Compound; Symmetry; Case; Method; Remark; Result; measured
Y3GaO6; Pm, no. 6; non-spin-polarized; r2SCAN+U; -; density 5.59 g/cm³; -
manganese(II) orthosilicate; R-3, no. 148; -; r2SCAN+U; -; "shear modulus 22 GPa; Young's modulus 61 GPa"; Mn2SiO4 (olivine, Pnma): shear modulus 54 GPa (single crystal, 298 K, isotropic average)
Mg2AsBr; I-42d; -; DFT-HSE06; -; net moment 0.0 μB per atom; -
Mn6IrGe; Fm-3m, no. 225; -; DFT-r2SCAN; -; "shear modulus 64 GPa; Young's modulus 152 GPa"; -
Ni3PdH; Pm-3m, no. 221; -; DFT-PBEsol; -; "largest atomic moment 0.42 μB; magnetisation 0.36 T; size of the spin polarisation at Fermi level 73 %; lead of parallel spins over the best other order 8 meV per magnetic atom"; -
Fe2CoNi2Pt; P4/mmm; -; DFT-r2SCAN; -; volume 12 Å³ per atom; -
LuVO3; Pnma, no. 62; -; r2SCAN+U; -; "largest atomic moment 1.52 μB; magnetisation 0.43 T; lead of parallel spins over the best other order 5 meV per magnetic atom"; ordered moment 1.2 μB (single crystal, for V, single-crystal neutron diffraction and spherical neutron polarimetry)
Nb3Cr2In; P42/mmc; -; DFT-r2SCAN; the magnetic order is undecided; "largest atomic moment 3.17 μB; magnetisation 0.03 T; size of the spin polarisation at Fermi level 3 %; lead of parallel spins over the best other order -258 meV per magnetic atom"; -
MgIn2GeO6; R3, no. 146; -; r2SCAN+U; -; density 6.38 g/cm³; -
BaCaSn2Ge2; P-3m1, no. 164; -; DFT-r2SCAN; -; "density 5.31 g/cm³; energy above competing phases 69 meV/atom; cohesive energy 3.63 eV/atom; states at Fermi level 0.07 per eV per atom"; -
RbHg2O2; P-1; -; DFT-r2SCAN; -; bulk modulus 22 GPa; -
Ba4Be4Si19; P4_2mc, no. 105; -; DFT-r2SCAN; -; volume 20 Å³ per atom; -
In2B; P2_1/m, no. 11; -; DFT-r2SCAN; -; net moment 0.0 μB per atom; -
ScFeCo; Imma, no. 74; -; DFT-r2SCAN; -; bulk modulus 129 GPa; -
Mn3CoIr4; P63/mmc; -; DFT-r2SCAN; -; "largest atomic moment 3.56 μB; magnetisation 0.00 T; size of the spin polarisation at Fermi level 0.00 %; lead of parallel spins over the best other order -263 meV per magnetic atom"; -
TlPr2MnTe5; C2/m, no. 12; -; DFT-r2SCAN; -; "density 5.91 g/cm³; energy above competing phases 112 meV/atom; states at Fermi level 0.32 per eV per atom"; -